First-principles data

Within HSE06, MgAsP (Pna2_1) is found to have a mean atomic volume of 25.0 Å3/atom. Within MACE-MPA-0 (machine-learned potential), ScZn2Ga2 (I4/mmm) is found to have a mean atomic volume of 17.4 Å3/atom. Within SevenNet-l3i5 (machine-learned potential), Pt12Co2Ni (I4/m) is found to have a mean atomic volume of 14.9 Å3/atom. CoNi2Al4 (C2/m) was studied in PET-OMat-S (machine-learned potential), where its mean atomic volume equals 13.1 Å3/atom. Within LDA, CdZn3STe3 (Amm2) is found to have a mean atomic volume of 26.7 Å3/atom. MoB (I41/amd) was studied in PBEsol, where its mean atomic volume equals 10.2 Å3/atom. Experimentally, MoB (I41/amd) has a volume of 10.23 Å³/atom (diffraction). Within r²SCAN, Cd2Hg3SeTe4 (C2) is found to have a mean atomic volume of 34.1 Å3/atom. Within HSE06, Na3Ba3Sb2Bi (P-62m) is found to have a mean atomic volume of 35.9 Å3/atom. Within MACE-MPA-0 (machine-learned potential), Hf2ZnN (Cmcm) is found to have a mean atomic volume of 15.6 Å3/atom. Within r²SCAN+D3(BJ), Hf2PtS2Te4 (Cm) is found to have a mean atomic volume of 27.2 Å3/atom. YCo2Ge2 (I4/mmm) was studied in r²SCAN+rVV10, where its mean atomic volume equals 15.4 Å3/atom. Within HISS, BaSr2FeSn2O9 (P-3m1) is found to have a mean atomic volume of 12.8 Å3/atom. Ti10Mn8FeRu (I4/mmm) was studied in r²SCAN (remark: doubtful), where its mean atomic volume equals 13.7 Å3/atom. Ga4SbP3 (P63mc) was studied in HSE06, where its mean atomic volume equals 22.2 Å3/atom. Within PET-OMat-S (machine-learned potential), MnBiS2Br (C2/m) (remark: not the ground state) is found to have a mean atomic volume of 24.0 Å3/atom. Within EAM (force field), FePd2Ni5 (C2/m) is found to have a mean atomic volume of 12.3 Å3/atom. Within PET-OMat-S (machine-learned potential), Ta3Nb5N6 (Amm2) is found to have a mean atomic volume of 12.2 Å3/atom. K2Rb3AuO2Te (Pmm2) was studied in r²SCAN, where its mean atomic volume equals 32.3 Å3/atom. HgHfTiAg (Cmm2) was studied in TM, where its mean atomic volume equals 18.9 Å3/atom. Within r²SCAN, SrLa5In6 (Immm) is found to have a mean atomic volume of 31.3 Å3/atom. Cs3K2AuAs2 (R-3m) was studied in PET-MAD-S 1.6 (machine-learned potential), where its mean atomic volume equals 36.2 Å3/atom. Within r²SCAN, SnGeSi5C (I-4) is found to have a mean atomic volume of 18.6 Å3/atom. Within PBEsol, Na4Ag2SbBi (Amm2) is found to have a mean atomic volume of 26.2 Å3/atom. Sc2PdAg (Fm-3m) was studied in r²SCAN+rVV10+SOC, where its mean atomic volume equals 18.6 Å3/atom. wolframite-type gallium niobate was studied in HSE06, where its mean atomic volume equals 10.6 Å3/atom. When GaNbO4 (C2) is measured, the volume is 12.59 Å³/atom (diffraction). Within MACE-MPA-0+D3(BJ) (machine-learned potential), Cs2KMoBr3Cl3 (Fmm2) is found to have a mean atomic volume of 34.4 Å3/atom. Sc8Ta (I4/mmm) was studied in r²SCAN+SOC, where its mean atomic volume equals 23.8 Å3/atom. UWN4 (P4/mmm) was studied in PBEsol+SOC, where its mean atomic volume equals 10.7 Å3/atom. Within PBEsol, V2Co3Pt (Cmmm) (remark: doubtful: it relaxed to a cell whose proportions differ from the given one's by over 8%) is found to have a mean atomic volume of 11.6 Å3/atom. Within PET-OMat-S (machine-learned potential), MgZn2Hg2S3Se2 (C2) is found to have a mean atomic volume of 24.7 Å3/atom. Within r²SCAN, BaAgGa3 (I4mm) is found to have a mean atomic volume of 23.0 Å3/atom. Within MACE-MPA-0 (machine-learned potential), Ni9Hf7Ti2 (Cm) is found to have a mean atomic volume of 15.7 Å3/atom.